First-principles data

Formula; Symmetry; Theory; Result; expt.
hexagonal Zn6Pt3La2; P-62m, #189; DFT (r2SCAN); "lightness (L*) 82; color coordinate a* 1; CIELAB b* 7; chroma C* 7"; -
CaIr4Ge2; P42/mnm; DFT (r2SCAN); "shear modulus G 76.7 GPa; E-modulus 204 GPa; Poisson's coefficient ν 0.33; calculated density 13.7 g/cm³; inverse volume compressibility 197 GPa; universal anisotropy 0.98"; -
Tl3PuSb2S6; P-1; r²SCAN+rVV10 shifted to the HSE06 gap; "refractive index at 589 nm at 14° to the c axis 3.24; refractive index at 589 nm in a direction 37° from the b axis 3.37; index of refraction at 48° to the a-axis for a wavelength of 589 nm 3.40"; -
rhombohedral UY6O12; R-3, #148; DFT (r2SCAN); "Y 4d orbital occupancy per atom 1.2; occupied Y 4d band centre relative to the VBM -2.11 eV; U 6d orbital occupancy per atom 1.7; occupied U 6d band centre relative to the VBM -3.38 eV; U 5f orbital occupancy per atom 2.4; occupied U 5f band centre relative to the VBM -1.92 eV"; -
Rb4Ac3PuO8; R-3m; DFT (r2SCAN); formation energy from the elements -2.72 eV/atom; -
tetragonal Sn2Ag6Ca; P4/mmm, #123; DFT (r2SCAN); "ε′(633 nm) -7.8; imaginary relative permittivity (2nk) at 633 nm 15"; -
monoclinic Ni4ZnMgO8; C2/m, #12; r²SCAN+U; "elastic constant C11 281 GPa; elastic constant C12 93.0 GPa; elastic constant C13 87.3 GPa; elastic constant C22 356 GPa; elastic constant C23 87.8 GPa; elastic constant C33 243 GPa"; -
Nb2GaC; R-3m; DFT (r2SCAN); volume per atom 14.6 Å³/atom; -
YCo3GeB; P6/mmm; DFT (r2SCAN); "average Bader volume of Y 14.0 Å^3; average Bader volume of Co 12.5 Å^3; average Bader volume of Ge 15.1 Å^3; average Bader volume of B 8.0 Å^3"; -
KLi6SbO6; R-3m; DFT (r2SCAN); "K 3p orbital occupancy per atom 5.9; occupied K 3p band centre relative to the VBM -12.75 eV; Sb 5s orbital occupancy per atom 0.7; occupied Sb 5s band centre relative to the VBM -7.10 eV; Sb 5p orbital occupancy per atom 1.1; occupied Sb 5p band centre relative to the VBM -3.90 eV"; -
tetragonal CrHg2Cs2Br4; I4/mmm, #139; r²SCAN+rVV10; "electron DOS effective mass 6.0 m₀; effective conduction band density of states (300 K) 3.7e+20 per cm³; energy difference from the first conduction band to the next with the same spin 0.00 eV; hole mass 2.2 m₀; hole density-of-states effective mass 1.7 m₀; valence-band effective DOS at 300 K 5.7e+19 per cm³"; -
orthorhombic Ni3Mn; Pmmm, #47; DFT (r2SCAN); volume per atom 11.3 Å³/atom; Ni3Mn (Pm-3m): volume = 11.60 Å³/atom (diffraction)
(O2)PdF5; P1; r²SCAN+rVV10; "shear modulus G 15.4 GPa; E-modulus 39.0 GPa; Poisson's coefficient ν 0.27; calculated density 3.83 g/cm³; inverse volume compressibility 24.4 GPa; universal anisotropy 4.0"; -
trigonal Ga2Zn2CaBa; P-3m1, #164; DFT (r2SCAN); "volume-normalised absorption cross-section of a small spherical particle in water over 400–700 nm 19 μm²/μm³; volume-normalised absorption cross-section of a small spherical particle in water over 700–1350 nm 4.9 μm²/μm³"; -
orthorhombic Al2NiLa; Cmcm, #63; DFT (r2SCAN); "elastic constant C11 164 GPa; elastic constant C12 48.7 GPa; elastic constant C13 68.6 GPa; elastic constant C22 120 GPa; elastic constant C23 48.1 GPa; elastic constant C33 136 GPa"; -
Rb2Pu2O7; Imma; r²SCAN+U; "average Bader charge of Rb 0.88 e; average Bader charge of Pu 2.73 e; average Bader charge of O -1.03 e"; -